Ge3Si7 [R3m], +1.5% biaxial strain in the (0001) plane by r2SCAN (remark: without LO-TO splitting) → highest optical phonon frequency at Γ 495 1/cm [experiment: Ge3Si7 (alloy, Fd-3m): highest zone-centre phonon = 499 cm⁻¹ (film, Raman)]